First-principles data

Within r²SCAN, SnIrRuMn (space group P4$_{2}$/mmc, No. 131) is found to have a largest local moment of 3.91 μB, a magnetization of 0.00 T, a magnitude of the spin polarization at the Fermi level of 0.00 % and a lowest energy among non-FM spin configurations, referenced to FM of -6 meV per magnetic atom.
PtPdCo (space group R3m, No. 160) was studied in r²SCAN, where its largest local moment equals 2.27 μB, its magnetization equals 0.77 T, its magnitude of the spin polarization at the Fermi level equals 63 % and its lowest energy among non-FM spin configurations, referenced to FM equals 7.3 meV per magnetic atom.
Within r²SCAN, KCu6O8 (space group P42/nmc) (remark: the magnetic order is undecided) is found to have a largest local moment of 0.42 μB, a magnetization of 0.00 T, a magnitude of the spin polarization at the Fermi level of 0.00 % and a lowest energy among non-FM spin configurations, referenced to FM of -1 meV per magnetic atom.
Within r2SCAN+U, CaCdMn11Al7Si11O44(AsO4) (space group P1) (remark: the magnetic order is undecided) is found to have a largest local moment of 4.36 μB, a magnetization of 0.07 T and a lowest energy among non-FM spin configurations, referenced to FM of -3 meV per magnetic atom.
PbPd$_{6}$Mn (space group R-3m, No. 166) was studied in r²SCAN, where its largest local moment equals 4.22 μB, its magnetization equals 0.45 T, its magnitude of the spin polarization at the Fermi level equals 22 % and its lowest energy among non-FM spin configurations, referenced to FM equals 4 meV per magnetic atom.
Within r2SCAN+rVV10, Pt$_{3}$MnSe$_{7}$ (space group P-3, No. 147) is found to have a largest local moment of 4.24 μB, a magnetization of 0.00 T and a lowest energy among non-FM spin configurations, referenced to FM of -100 meV per magnetic atom.
Within r²SCAN, Fe2GaSb (space group P-6m2) is found to have a largest local moment of 2.69 μB, a magnetization of 0.00 T, a magnitude of the spin polarization at the Fermi level of 0.00 % and a lowest energy among non-FM spin configurations, referenced to FM of -57 meV per magnetic atom.
Within r²SCAN, Mn4Ir5Au3Al2 (space group P4mm) is found to have a largest local moment of 3.93 μB, a magnetization of 0.00 T, a magnitude of the spin polarization at the Fermi level of 0.00 % and a lowest energy among non-FM spin configurations, referenced to FM of -150 meV per magnetic atom.
USeS (space group Pnma, No. 62) was studied in r²SCAN (remark: the magnetic order is undecided), where its largest local moment equals 1.93 μB, its magnetization equals 0.35 T, its magnitude of the spin polarization at the Fermi level equals 97 % and its lowest energy among non-FM spin configurations, referenced to FM equals 3 meV per magnetic atom. As measured, USeS (Pnma) has a saturation moment per atom of 0.5 μB (magnetisation).
Cu(NO$_{3}$)$_{2}$ (copper(II) nitrate) (space group P2$_{1}$/c, No. 14) was studied in r2SCAN+rVV10 (remark: the magnetic order is undecided), where its largest local moment equals 0.64 μB, its magnetization equals 0.11 T and its lowest energy among non-FM spin configurations, referenced to FM equals 0.0 meV per magnetic atom.
Ta$_{3}$Lu$_{6}$C$_{8}$ (space group P-31m, No. 162) was studied in r²SCAN (remark: the magnetic order is undecided), where its largest local moment equals 0.04 μB, its magnetization equals 0.04 T and its magnitude of the spin polarization at the Fermi level equals 10 %.
C2HfNp (space group R-3m) was studied in r²SCAN, where its largest local moment equals 2.45 μB, its magnetization equals 0.00 T, its magnitude of the spin polarization at the Fermi level equals 0.00 % and its lowest energy among non-FM spin configurations, referenced to FM equals -21 meV per magnetic atom.
Bi3Mn2SbS8 (space group Cm) was studied in r2SCAN+rVV10, where its largest local moment equals 4.30 μB, its magnetization equals 0.00 T and its lowest energy among non-FM spin configurations, referenced to FM equals -16 meV per magnetic atom.
FeSnB$_{2}$O$_{6}$ (space group R-3, No. 148) was studied in r²SCAN, where its largest local moment equals 3.47 μB and its magnetization equals 0.00 T.
Sn$_{4}$Co$_{7}$Zr$_{4}$ (space group P-43m, No. 215) was studied in r²SCAN, where its largest local moment equals 1.41 μB, its magnetization equals 0.32 T, its magnitude of the spin polarization at the Fermi level equals 14 % and its lowest energy among non-FM spin configurations, referenced to FM equals 11 meV per magnetic atom.
Within r²SCAN, Co$_{4}$Ge$_{3}$As (space group Pmn2$_{1}$, No. 31) is found to have a largest local moment of 0.95 μB, a magnetization of 0.00 T, a magnitude of the spin polarization at the Fermi level of 0.00 % and a lowest energy among non-FM spin configurations, referenced to FM of -15 meV per magnetic atom.
ZnMnGe (space group Amm2, No. 38) was studied in r²SCAN, where its largest local moment equals 4.07 μB, its magnetization equals 0.00 T, its magnitude of the spin polarization at the Fermi level equals 0.00 % and its lowest energy among non-FM spin configurations, referenced to FM equals -143 meV per magnetic atom.
Within r2SCAN+rVV10, Ba$_{4}$Li$_{3}$CsAs$_{3}$ (space group P-6m2, No. 187) (remark: the magnetic order is undecided) is found to have a largest local moment of 0.13 μB, a magnetization of 0.05 T and a magnitude of the spin polarization at the Fermi level of 35 %.
Fe2ReSi (space group I4/mmm) was studied in r²SCAN, where its largest local moment equals 2.12 μB, its magnetization equals 0.00 T, its magnitude of the spin polarization at the Fermi level equals 0.00 % and its lowest energy among non-FM spin configurations, referenced to FM equals -70.5 meV per magnetic atom.
Within r²SCAN, GaCo$_{11}$ (space group P4/mmm, No. 123) is found to have a largest local moment of 1.97 μB, a magnetization of 1.71 T, a magnitude of the spin polarization at the Fermi level of 60 % and a lowest energy among non-FM spin configurations, referenced to FM of 26 meV per magnetic atom.
GdSc3S6 (space group P63/m) was studied in r²SCAN (remark: the magnetic order is undecided), where its largest local moment equals 6.98 μB, its magnetization equals 0.00 T and its lowest energy among non-FM spin configurations, referenced to FM equals 0.0 meV per magnetic atom.
BeLa$_{7}$Ca$_{16}$Sb$_{8}$O$_{48}$ (space group P1, No. 1) was studied in r2SCANh (remark: the magnetic order is undecided), where its largest local moment equals 0.71 μB.
Pt$_{9}$UEr$_{2}$ (space group P4/mmm, No. 123) was studied in r²SCAN (remark: 4f moments left out; the magnetic order is undecided), where its largest local moment equals 1.56 μB, its magnetization equals 0.00 T, its magnitude of the spin polarization at the Fermi level equals 0.00 % and its lowest energy among non-FM spin configurations, referenced to FM equals 0.0 meV per magnetic atom.
Within r²SCAN, Mn8SnC4 (space group I4/m) is found to have a largest local moment of 2.53 μB, a magnetization of 1.66 T, a magnitude of the spin polarization at the Fermi level of 35 % and a lowest energy among non-FM spin configurations, referenced to FM of 57 meV per magnetic atom.
Ti4GeBi2 (space group I4/mcm) was studied in r²SCAN (remark: the magnetic order is undecided), where its largest local moment equals 0.72 μB, its magnetization equals 0.09 T, its magnitude of the spin polarization at the Fermi level equals 6 % and its lowest energy among non-FM spin configurations, referenced to FM equals -4 meV per magnetic atom.
V$_{2}$CuK$_{2}$O$_{8}$ (space group P4bm, No. 100) was studied in r2SCAN+U, where its largest local moment equals 1.11 μB, its magnetization equals 0.00 T and its lowest energy among non-FM spin configurations, referenced to FM equals -2 meV per magnetic atom.
Within r2SCAN+rVV10, BaNd2Co2Si2 (space group I4/mmm) (remark: 4f moments left out) is found to have a largest local moment of 0.53 μB, a magnetization of 0.00 T, a magnitude of the spin polarization at the Fermi level of 0.00 % and a lowest energy among non-FM spin configurations, referenced to FM of -41 meV per magnetic atom.
Within r²SCAN, Mo$_{3}$VCuS$_{8}$ (space group R3m, No. 160) is found to have a largest local moment of 1.53 μB, a magnetization of 0.10 T and a lowest energy among non-FM spin configurations, referenced to FM of 4 meV per magnetic atom.
Within r2SCAN+U+rVV10, HfCoSm$_{2}$O$_{6}$ (space group P2$_{1}$/c, No. 14) (remark: 4f moments left out) is found to have a largest local moment of 2.63 μB, a magnetization of 0.00 T and a lowest energy among non-FM spin configurations, referenced to FM of -2 meV per magnetic atom.
1T-MnO2 (space group P-3m1) was studied in r2SCANh, where its largest local moment equals 2.63 μB and its magnetization equals 1.06 T. As measured, MnO2 (rutile, P42/mnm) has an ordered moment of 2.34 μB (for Mn, neutron scattering).
Ni8OSe15 (space group P1) was studied in r²SCAN, where its largest local moment equals 1.28 μB.
Within r2SCAN+D4, NbTi$_{2}$Cl$_{3}$ (space group C2/m, No. 12) is found to have a largest local moment of 0.60 μB, a magnetization of 0.00 T, a magnitude of the spin polarization at the Fermi level of 0.00 % and a lowest energy among non-FM spin configurations, referenced to FM of -15 meV per magnetic atom.